Calculated properties

* CHfN2Ti2 (I4/mmm, No. 139): r2SCAN formation energy -1.61 eV per atom
* Ta2Re3 (R-3m): PET-OMat-S (machine-learned potential) formation energy -0.19 eV per atom
* CsCl-type MgPd: PBE formation energy -0.72 eV per atom
* ordered Al0.75Ga0.25P (P-43m, No. 215): LDA formation energy -0.55 eV per atom
* C3Ta2Zr (I4/mmm, No. 139): RPBE formation energy -0.76 eV per atom
* AgAl2Ti (I-4m2, No. 119): r2SCAN formation energy -0.16 eV per atom
* SiTaW (P3m1, No. 156): vdW-DF-cx formation energy 0.20 eV per atom
* CVW (I-4m2, No. 119): PET-OMAD-S (machine-learned potential) formation energy -0.21 eV per atom
* TiWHfC (P-6m2): PBEsol formation energy -0.30 eV per atom
* N2TaV (P-6m2, No. 187): PBEsol formation energy -1.29 eV per atom
* BInN2 (P-4m2, No. 115): PET-OMAD-S (machine-learned potential) formation energy -0.10 eV per atom
* AgGa2Ti (P4/mmm, No. 123): LDA formation energy -0.35 eV per atom
* A15 Nb3Ga (Pm-3n): r2SCAN formation energy -0.24 eV per atom
* Ag3Pt (Pmmm, No. 47): PBEsol+SOC (remark: doubtful: it includes the strain energy of another functional's geometry) formation energy 0.02 eV per atom
* H-phase AlCTi2: SevenNet-0 (machine-learned potential) formation energy -0.78 eV per atom
* HfMoC (P3m1): PBE (remark: doubtful: it includes the strain energy of another functional's geometry) formation energy -0.45 eV per atom
* zinc-blende lithium iodide (F-43m, No. 216): PBEsol formation energy -1.38 eV per atom [experimental value: LiI (NaCl type, Fm-3m): formation enthalpy = -64.6 kcal/mol (298 K)]
* Ga2Zn3 (R-3m, No. 166): MACE-MPA-0 (machine-learned potential) formation energy 0.07 eV per atom
* powellite (calcium molybdenum oxide): PBE formation energy -2.56 eV per atom [experimental value: formation enthalpy = -372.3 kcal/mol, or -2.691 eV/atom (298 K)]
* HfMoCP (P3m1): PBEsol formation energy -0.54 eV per atom
* Bi2CaMg2 (P-3m1, No. 164): PBE formation energy -0.56 eV per atom
* cubic perovskite CsCdBr3 (Pm-3m): PET-OMat-S (machine-learned potential) formation energy -1.38 eV per atom [experimental value: CsCdBr3 (P63/mmc): formation enthalpy = -743 kJ/mol, or -1.54 eV/atom (powder, 298.1 K, solution calorimetry)]
* RhRu (P-3m1, No. 164): MACE-MPA-0 (machine-learned potential) formation energy 0.00 eV per atom
* Ta2NbCN2 (P3m1): PBE formation energy -0.85 eV per atom
* Ag2Au (R-3m, No. 166): r2SCAN formation energy -0.04 eV per atom
* BrIO6Rb2 (R3m, No. 160): PBEsol formation energy -0.93 eV per atom
* dichromium boride (I4/mcm, No. 140): LDA formation energy -0.42 eV per atom
* K2Li2STe (Imma, No. 74): LDA formation energy -1.21 eV per atom
* GeSSe (P3m1, No. 156): r2SCAN+D3(BJ) formation energy -0.24 eV per atom
* RuSiV (F-43m, No. 216): PBEsol formation energy -0.25 eV per atom
* LaRuSi3 (I4mm, No. 107): LDA formation energy -0.76 eV per atom
* NSc3Y (Pm-3m, No. 221): PET-MAD-S 1.6 (machine-learned potential) formation energy -0.68 eV per atom